Calculated properties

## SiGe (space group No. 25), +1.5% biaxial strain in the (001) plane
GW (G0W0@PBE) results
calculated band gap: 0.64 eV
experiment: Si0.5Ge0.5 (alloy, amorphous): optical gap = 1.43 eV (film, hydrogenated a-Si,Ge:H, about 50 at.% Ge, magnetron sputtered, Tauc plot)

## zinc(II) oxide
GW (G0W0@PBEsol) results
calculated band gap: 2.11 eV
experiment: band gap = 3.2 eV (300 K)

## hexagonal diamond elemental silicon (space group No. 194)
HSE06 results
calculated band gap: 1.13 eV
experiment: band gap = 1.2 eV (4-layer polytype, optical transmission)

## Zn6Sb3As (space group No. 166)
PBEsol results
calculated band gap: 0.00 eV

## pyrite-type MgTe2 (space group Pa-3), +1.5% biaxial strain in the (111) plane
HSE06@PBE results
calculated band gap: 1.82 eV

## NbTaCrC3 (space group No. 38), no spin
RPBE results
calculated band gap: 0.00 eV

## MnBi2Te4, sheet, -0.8% biaxial strain in its plane
PBE+U results
calculated band gap: 0.92 eV

## aluminium antimonate (space group No. 152), -3% biaxial strain in the (0001) plane
HSE06@PBE results
calculated band gap: 4.43 eV

## Zr2Ge2TeO (space group No. 99), at 2.5 GPa
TPSS results
calculated band gap: 0.00 eV

## SnSiO4 (space group No. 216)
LDA results
calculated band gap: 3.10 eV

## boron nitride, sheet, +0.8% biaxial strain in its plane
PBE results
calculated band gap: 4.61 eV

## Co3Ni3PdZn (space group P4mm), -1.5% biaxial strain in the (110) plane
PBEsol results
calculated band gap: 0.00 eV

## In7Sb5As2 (space group No. 160)
LAK results
calculated band gap: 0.00 eV

## VTiZrN (space group No. 187)
PBE results
calculated band gap: 0.00 eV

## rh-indium sesquioxide, -1% biaxial strain in the (0001) plane
HSE06@PBE results
calculated band gap: 2.46 eV
experiment: unstrained In2O3 (corundum (α), R-3c): optical gap = 3.7 eV

## cuprite dicopper oxide, +2.4% biaxial strain in the (001) plane, other dimensions held
RPBE results
calculated band gap: 0.24 eV
experiment: unstrained Cu2O (cuprite, Pn-3m): band gap = 2.17 eV

## In3AlO6 (space group No. 146), +0.8% biaxial strain in the (0001) plane
PBE results
calculated band gap: 1.54 eV

## Sc2GeSiO7 (space group Cm), +1.6% biaxial strain in the (001) plane
HSE06 results
calculated band gap: 6.45 eV

## LuInO3 (space group R-3)
PBEsol results
calculated band gap: 2.60 eV

## Li8GeO6 (space group No. 185), -1% uniaxial strain along [1-100]
HSE06@PBE results
calculated band gap: 5.41 eV

## 1T-hafnium(IV) selenide (space group No. 164), +1.6% biaxial strain in the (0001) plane
GW (G0W0@PBE) results
calculated band gap: 1.05 eV
experiment: unstrained HfSe2 (1T octahedral layered, P-3m1): band gap = 1.13 eV

## Cs6OBr4 (space group No. 167), -0.75% biaxial strain in the (10-10) plane
PBE0 results
calculated band gap: 3.83 eV

## Co3Au (space group Pm-3m), +3% uniaxial strain along [111]
PBEsol results
calculated band gap: 0.00 eV

## SnMgSSe (space group No. 187), at 4.5 GPa
r2SCAN results
calculated band gap: 0.00 eV